DFT results

According to PBEsol, Mn2P (space group I4/mcm) (+2.4% shear strain between [001] and [110]) has a theoretical E_gap of 0.00 eV. As measured, unstrained Mn2P (P-62m) has a band gap of 0 eV (a metal, no gap).
According to GW (G0W0@HSE06), cubic double perovskite TaBiBa2O6 has a theoretical E_gap of 4.21 eV. Experimentally, TaBiBa2O6 (R-3) has a band gap of 3.2 eV (film, 40 nm, optical absorption).
According to HSE06, RuLuNaH6 (space group F-43m) has a theoretical E_gap of 4.05 eV.
According to PBEsol, Au5La (space group P4/mmm) has a theoretical E_gap of 0.00 eV.
At the HSE06 level, HgHf2Ti (space group P4/mmm) (on the lattice of MgHf2Ti) shows a theoretical E_gap of 0.00 eV.
According to vdW-DF3-opt1, NbBiO4 (space group I41/a) has a theoretical E_gap of 2.89 eV. When NbBiO4 (phase not stated) is measured, the band gap is 2.6 eV.
According to r2SCAN0, Zn3Hg2Cd3S8 (space group P3m1) has a theoretical E_gap of 2.51 eV.
According to HSE06, AlB4P3As2 (space group R3m) (at 1.5 GPa) has a theoretical E_gap of 0.89 eV.
At the HSE06 level, L12-ordered CoNi3 (+1.6% biaxial strain in the (001) plane) shows a theoretical E_gap of 0.00 eV.
According to r²SCAN, Sc2AgAl (space group P4/mmm) has a theoretical E_gap of 0.00 eV.
According to SCAN, Li5PTe (space group P4/mmm) has a theoretical E_gap of 1.48 eV.
According to HSE06, TlYSSe (space group P-6m2) (-3.6% uniaxial strain along [0001], other dimensions held) has a theoretical E_gap of 1.70 eV.